Calculated properties

Q: What does r2SCAN give for Sr₄La₄Al₆WSiO₂₄ (space group Cmmm, no. 65)?
A: The energy of formation is -3.35 eV/atom.

Task: estimate the HSE06 result for Cs₆PdGe₂S₈ (space group P1̄, no. 2).
Answer: computed band gap 2.94 eV

Q: What does r2SCAN give for K₅V₁₀O₂₇F (space group Pm, no. 6)?
A: The volume is 15.4 Å³/atom.

Task: estimate the r2SCAN+rVV10 result for a MgHBr(0001) slab (space group R3̄m, no. 166).
Answer: surface energy 0.10 J/m2

Experiment gives CuGaO2 (R-3m) a volume of 11.32 Å³/atom (diffraction).
Task: estimate the first-order quasi-harmonic phonons in HSE06 (with r2SCAN's k-mesh correction) result for delafossite CuGaO₂ (space group R3̄m, no. 166).
Answer: volume at 300 K with vibrations by HSE06 11.10 Å³ per atom and share of the positive part of the expansion at 300 K that modes with a negative Grüneisen parameter cancel, by HSE06 1 %

Q: What does r2SCAN give for Mn₃Te (space group Cmcm, no. 63)?
A: The shear modulus is 32 GPa and the Young's modulus is 81 GPa.

Task: estimate the r2SCAN+rVV10 result for (NO)(PF₆) (space group P1̄, no. 2).
Answer: energy of formation -2.14 eV/atom

Task: estimate the HSE06 result for Cu₃Hg₂Ga₃Sn₄Te₁₆ (space group P4̄, no. 81).
Answer: computed band gap 1.05 eV

Task: estimate the HSE06 result for GeAs₄Se₈ (space group F4̄3m, no. 216).
Answer: computed band gap 0.89 eV

Q: What does Meep, on r2SCAN with the gap of HSE06 give for ReAlSi (space group P4/nmm)?
A: The wire-grid extinction ratio at 365 nm is 25.4 dB and the wire-grid transmittance at 365 nm is 47 %.

Task: estimate the PBEsol result for In₄Sn₂Bi (space group I4/mmm, no. 139).
Answer: volume 26.8 Å³/atom

Q: What does r2SCAN give for MgZn₄O₅ (space group I4̄, no. 82)?
A: The bulk modulus is 144 GPa.